DFT results

With DFT (LDA), we obtain for Sc3Ag2Zn (space group P4/mmm) a volume of 18.2 Å³/atom.
With DFT (LDA), we obtain for B2 ScRu (space group Pm-3m) a volume of 15.4 Å³/atom. When ScRu (Pm-3m) is measured, the volume is 16.43 Å³/atom (diffraction).
With vdW-DF3-opt1, we obtain for B3N2P (space group I-4m2) (at 12 GPa) a volume of 7.4 Å³/atom.
Calculations on Y2GaTe (space group R-3m) with WC yield a volume of 26.4 Å³/atom.
With hybrid DFT (HSE06), we obtain for L12 Mn3Ge (space group Pm-3m) (+1% biaxial strain in the (001) plane) (remark: doubtful) a volume of 17.0 Å³/atom.
Calculations on CaZn (space group Cmcm) with DFT (PBEsol) yield a volume of 25.2 Å³/atom.
Calculations on Cu3TaS4 (space group P-43m) with TM yield a volume of 18.4 Å³/atom.
With DFT (r2SCAN), we obtain for Li4CaAs2 (space group R-3m) a volume of 17.9 Å³/atom.
Calculations on bcc Ta with DFT (PBEsol) yield a volume of 17.7 Å³/atom. In the lab, Ta (Im-3m) shows a volume of 18.01 Å³/atom (diffraction).
With PET-MAD-S 1.6 (machine-learned potential), we obtain for IrRhZnAl (space group F-43m) a volume of 13.4 Å³/atom.
Calculations on CsKSb2STe2Se (space group P1) with hybrid DFT (HSE06) yield a volume of 41.1 Å³/atom.
Calculations on Sc4RuCo (space group I422) with PET-OMat-S (machine-learned potential) yield a volume of 19.4 Å³/atom.
With PET-OMAD-S (machine-learned potential), we obtain for MgCdS2 (space group I-42d) a volume of 23.6 Å³/atom.
Calculations on SrMg2Bi2 (space group Fmmm) with optB88-vdW yield a volume of 31.3 Å³/atom.
Calculations on MgY4Se7 (space group Cm) (+1% uniaxial strain along [010]) with MACE-MPA-0 (machine-learned potential) yield a volume of 25.6 Å³/atom.
Calculations on Na3LuCl6 (space group R3) with PET-MAD-S 1.6+D3(BJ) (machine-learned potential) yield a volume of 24.8 Å³/atom.
Calculations on ZrGeO4 (space group Cmmm) (-0.75% biaxial strain in the (001) plane) with SG4 yield a volume of 11.0 Å³/atom. Experimentally, unstrained ZrGeO4 (I41/a) has a volume of 10.41 Å³/atom (diffraction).
Calculations on CoSn2 (space group Fm-3m) (-1% biaxial strain in the (001) plane) with DFT (r2SCAN) yield a volume of 19.1 Å³/atom. Experimentally, unstrained CoSn2 (I4/mcm) has a volume of 18.42 Å³/atom (diffraction).
With PET-MAD-S 1.6 (machine-learned potential), we obtain for RuCuZn (space group P4/nmm) a volume of 12.8 Å³/atom.
With PET-OMat-S (machine-learned potential), we obtain for CuAgCdSiS2Te2 (space group C2) a volume of 25.5 Å³/atom.
With PET-OMat-S (machine-learned potential), we obtain for HfZrO4 (space group Pc) a volume of 11.9 Å³/atom.
With HSE12, we obtain for PdPtTe2 (space group C2/m) a volume of 21.5 Å³/atom.
Calculations on NaCu2PSe2S2 (space group Fmm2) with DFT (PBEsol) yield a volume of 20.0 Å³/atom.
Calculations on Ni3N (space group P6322) (+2.4% biaxial strain in the (10-10) plane) with r2SCAN+rVV10 yield a volume of 9.7 Å³/atom.
Calculations on zinc-blende CdTe (+4.5% uniaxial strain along [110]) with Stillinger-Weber (force field) yield a volume of 34.6 Å³/atom. As measured, unstrained CdTe (F-43m) has a volume of 34.01 Å³/atom (diffraction).
With SOGGA11, we obtain for CaAuSb (space group Amm2) a volume of 27.6 Å³/atom. When CaAuSb (P63/mmc) is measured, the volume is 23.85 Å³/atom (diffraction).
With SevenNet-0+D3(BJ) (machine-learned potential), we obtain for MgCdZn2Te3S (space group Cm) a volume of 28.2 Å³/atom.
Calculations on Cd2GeSiAs4 (space group I-4) with DFT (PBEsol) yield a volume of 24.3 Å³/atom.
With DFT (r2SCAN), we obtain for SbNO (space group P32) a volume of 16.7 Å³/atom.
Calculations on NaCu3O2 (space group P2) with MACE-MPA-0 (machine-learned potential) yield a volume of 14.7 Å³/atom.
Calculations on MnRh2Al3 (space group P4/mmm) (+3% biaxial strain in the (110) plane) with DFT (r2SCAN) yield a volume of 13.9 Å³/atom.
With MACE-MPA-0+D3(BJ) (machine-learned potential), we obtain for SbF3 (space group Ama2) a volume of 16.9 Å³/atom. In the lab, it shows a volume of 16.76 Å³/atom (diffraction).